1. ε-FeSi [P213], ε_[111] = +0.8%, uniaxial: PBEsol volume 11 Å³/atom
2. Ni1 O1 [R-3m]: WC calculated band gap 0.8 eV; vs lab value: band gap = 4.0 eV (powder, O K-edge x-ray emission and absorption)